DFT results

Calculations on D022 VAl3 with PBEsol yield a density of states within about 0.2 eV of the Fermi energy of 0.252 states/eV per atom and an avg. Fermi velocity vF of 2.004 10⁵ m/s.

With PBEsol, we obtain for In4SbBi3 (space group Amm2) a lattice parameter along the a axis of 4.831 Å, a lattice constant b of 9.817 Å, a c of 9.735 Å, a density of 8.688 g cm⁻³, a mean nearest-neighbor separation of 3.071 Å and a minimum first-shell coordination distance d_min of Sb of 3.018 Å.

Calculations on Mg2GaAl3O8 (space group Cm) (-2.4% uniaxial strain along [010]) with PBEsol yield an energy relative to the unstrained structure of 3.135 meV per atom and a σ (uniaxial, tension positive) of -4.058 GPa.

Measurements on SiO2 (amorphous) find an electron mass of 0.5 m_e (film, tunnelling effective mass, thermally grown thin oxide, Fowler-Nordheim tunnelling). Calculations on SiO2 (space group Ima2) with PBEsol yield a CBM effective mass of 0.61 m_e.

Calculations on KLi2AuO2 (space group Imm2) with MACE-MPA-0 (machine-learned potential) yield a volume per atom of 16.2 Å³ per atom.

Calculations on spinel ZnCr2S4 (space group Fd-3m) (spins ferromagnetic) with TASK yield a largest on-site spin moment of 3.036 μB.

With TPSS, we obtain for MgZnO2 (space group Cm) (Cm order with 56% unlike pairs) (remark: doubtful: it includes the strain energy of another functional's geometry) an E_f of -2.07 eV/atom.

Calculations on SiSn (space group P63mc) with rSCAN (remark: doubtful: it includes the strain energy of another functional's geometry) yield an E − E(Pmma) of -6.30 meV per atom.

With SevenNet-l3i5+D3(BJ) (machine-learned potential), we obtain for ScIn2GaO6 (space group R3) a lowest optical phonon frequency at Γ (imaginary shown as negative) of 132.9 cm-1.

As measured, MnPS3 (C2/m) has an optical gap of 2.94 eV (with localised transitions between d levels at lower energies, at 5 K). Calculations on MnPS3 (space group C2/m) with TASK yield a calculated Eg (direct) of 2.503 eV.

With PBEsol, we obtain for MnP-type NiGe (+3% biaxial strain in the (001) plane) a maximum distance from Ni to its first-shell neighbors of 2.829 Å and a strain along the (001) plane normal of -3.528 %.

In experiments on ZnS (β (cubic)), the band gap is 3.6 eV (direct). Calculations on ZnS (space group P63/mmc) with LDA yield a calculated band gap of 0.34 eV.

As measured, TiPt (Pm-3m) at ambient pressure has a = 3.192 Å (diffraction). Calculations on B2 TiPt (space group Pm-3m) (at 6 GPa) with PBEsol yield a lattice parameter along the a axis of 3.110 Å, a density of 13.41 g cm⁻³, a mean nearest-neighbor separation of 2.694 Å, a minimum first-shell coordination distance d_min of Pt of 2.694 Å, a maximum distance from Pt to its first-shell neighbors of 2.694 Å and a relative change in volume ΔV/V0 of -2.721 %.

With PBE, we obtain for Mo2ZrN3 (space group P-3m1) (+1% biaxial strain in the (0001) plane) a strain along the (0001) plane normal of -0.701 %.

Calculations on LuAg2 (space group I4/mmm) with PBE yield a volume per atom of 20.7 Å³ per atom.

With PBEsol, we obtain for SiGe (space group Cm) (-1.5% uniaxial strain along [100]) a volume per atom of 21.7 Å³ per atom.

Calculations on Tl3VSe4 (space group I-43m) with PET-MAD-S 1.6 (machine-learned potential) yield a volume per atom of 30.1 Å³ per atom.

In experiments on CsCl (Pm-3m), the band gap is 8.3 eV. Calculations on B2 CsCl with GW (G0W0 from PBE) yield a calculated band gap of 7.49 eV.

Calculations on Ca2Hg3Si (space group R-3m) with PBE yield an E_f of -0.22 eV/atom.

With PET-MAD-S 1.6 (machine-learned potential), we obtain for TiTaNb2N4 (space group P3m1) a lowest optical phonon frequency at Γ (imaginary shown as negative) of 104.5 cm-1.

With PBE, we obtain for HfMoO5 (space group I4mm) a density of 4.342 g cm⁻³, a mean nearest-neighbor separation of 1.865 Å, a lattice parameter along the a axis of 5.297 Å, a c of 9.661 Å and an average distance from the Hf site to its 5 nearest neighbors of 2.018 Å.

Calculations on Cr4S3Se3 (space group R3) (+0.8% uniaxial strain along [0001]) with PBEsol yield a calculated band gap of 0.20 eV.

With PBEsol, we obtain for CuGaSn2O6 (space group Pmm2) a volume per atom of 11.9 Å³ per atom.

Calculations on HfTi2MoSi8 (space group Pm) with PBEsol yield a density of states within about 0.4 eV of the Fermi energy of 0.441 states/eV per atom.

With PBEsol+D3(BJ), we obtain for MgTl2As2 (space group R-3m) an E_f of -0.06 eV/atom.

With PBE, we obtain for Ti3ZrSi4 (space group Pmmm) a volume per atom of 15.6 Å³ per atom.

Calculations on GaAlP2 (space group Pmc21) (+3.38% shear strain between [010] and [001]) with PBE (remark: doubtful) yield a CBM effective mass of 0.32 m_e.

With PBEsol, we obtain for Cd4TeSe3 (space group P-43m) a volume per atom of 29.7 Å³ per atom.

With PBEsol, we obtain for HfTiB2 (space group Pmc21) (+1% uniaxial strain along [100]) a lattice parameter along the a axis of 3.151 Å, a lattice constant b of 4.725 Å, a c of 6.266 Å, a density of 8.827 g cm⁻³, a mean nearest-neighbor separation of 2.125 Å and a minimum first-shell coordination distance d_min of B of 1.851 Å.

Measurements on Mn3O4 (tetragonal spinel, I41/amd) find a highest zone-centre phonon of 660 cm⁻¹ (single crystal, 300 K, Raman scattering). With SevenNet-0 (machine-learned potential), we obtain for cubic spinel Mn3O4 (space group Fd-3m) (remark: without LO-TO splitting) a highest Γ-point phonon frequency of 472 cm-1.

Calculations on a sheet of Bi2Se2Te (+0.8% biaxial strain in its plane) with LDA yield an IP of 6.12 eV.

Calculations on AlInO3 (space group R3c) (+1.6% biaxial strain in the (0001) plane) with PET-OMAD-S (machine-learned potential) yield an energy relative to the unstrained structure of 6.913 meV per atom and an average of the two in-plane principal stresses (tension taken as positive) of 6.801 GPa.